Task: estimate the PBEsol result for Mg3P2 in Pn-3m.
Answer: atomic volume 21.4 Å³/atom
Experimentally, Mg3P2 (Pn-3m) has a volume of 20.75 Å³/atom (diffraction).

Task: estimate the PBE result for PbSb2Te4 in I-4m2.
Answer: atomic volume 36.0 Å³/atom

Task: estimate the PBE result for ordered NiSi0.25Ge0.75 in Pm, no. 6.
Answer: atomic volume 13.5 Å³/atom

Q: What does PBEsol give for SrZn2Sb2 in P-3m1 (-1.5% uniaxial strain along [11-20])?
A: The atomic volume is 26.3 Å³/atom.
When unstrained SrZn2Sb2 (P-3m1) is measured, the volume is 27.06 Å³/atom (diffraction).

Q: What does optB88-vdW give for lutetium sesquitelluride in R-3c, no. 167 (remark: doubtful: the cell isn't fully relaxed)?
A: The atomic volume is 34.2 Å³/atom.

Task: estimate the SevenNet-l3i5+D3(BJ) (machine-learned potential) result for Na2Sr2CS in P-6 (+3% uniaxial strain along [0001]).
Answer: atomic volume 21.4 Å³/atom

Task: estimate the r2SCAN+rVV10 result for 1T-tantalum(IV) selenide ((0001) in-plane biaxial strain of -2.25%).
Answer: atomic volume 21.6 Å³/atom
In the lab, unstrained TaSe2 (P63/mmc) shows a volume of 21.75 Å³/atom (diffraction).

Task: estimate the PBEsol result for ordered Sn0.5Si0.5O2 in P21, no. 4.
Answer: atomic volume 14.7 Å³/atom

Task: estimate the r2SCAN+rVV10 result for B2NP in P-6m2, no. 187.
Answer: atomic volume 12.4 Å³/atom

Task: estimate the r2SCAN+D3(BJ)+SOC result for HfMoN2 in P-6m2.
Answer: atomic volume 10.7 Å³/atom

Q: What does PBEsol give for LiLaBi2 in P4/nmm, no. 129 (-1.5% strain applied along the [110] axis)?
A: The atomic volume is 27.3 Å³/atom.

Q: What does r2SCAN give for MgAl3B8 in Pmmm, no. 47 ((001) in-plane biaxial strain of +1.2%)?
A: The atomic volume is 8.8 Å³/atom.

Task: estimate the PBE result for Ru2CuNi in Pmmm, no. 47.
Answer: atomic volume 12.7 Å³/atom

Q: What does PET-OMat-S (machine-learned potential) give for HgCdSTe in R3m (at 2 GPa)?
A: The atomic volume is 30.2 Å³/atom.

Task: estimate the PBEsol result for Ga6InN7 in R-3m, no. 166.
Answer: atomic volume 9.9 Å³/atom

Q: What does r2SCAN+rVV10 give for WTa3SeTe7 in Pm, no. 6?
A: The atomic volume is 25.9 Å³/atom.

Task: estimate the MACE-MPA-0 (machine-learned potential) result for NbAu in P4/nmm, no. 129.
Answer: atomic volume 18.3 Å³/atom

Task: estimate the GFN1-xTB (tight binding) result for Ti2NbMoS8 in C2/m (+1% biaxial strain in the (100) plane).
Answer: atomic volume 17.6 Å³/atom

Q: What does GFN1-xTB (tight binding) give for Sn2Ge5Pb in P3m1?
A: The atomic volume is 28.1 Å³/atom.

Task: estimate the r2SCAN result for CsCd4As3 in P4/mmm, no. 123.
Answer: atomic volume 28.1 Å³/atom
In the lab, it shows a volume of 27.29 Å³/atom (200 K, diffraction).

Task: estimate the rev-vdW-DF2 result for ordered W0.5Mo0.5O3 in P21/m, no. 11.
Answer: atomic volume 12.7 Å³/atom

Task: estimate the r2SCAN result for TaZr2N3 in I4/mmm (+1.5% uniaxial strain along [100]).
Answer: atomic volume 11.6 Å³/atom

Q: What does MEAM (force field) give for hcp Mg in P63/mmc (at 3 GPa)?
A: The atomic volume is 21.6 Å³/atom.
In the lab, Mg (P63/mmc) at ambient pressure shows a volume of 23.79 Å³/atom (diffraction).

Q: What does MACE-MPA-0 (machine-learned potential) give for Pb2ZrTiO6 in P4mm (+1% uniaxial strain along [100])?
A: The atomic volume is 14.3 Å³/atom.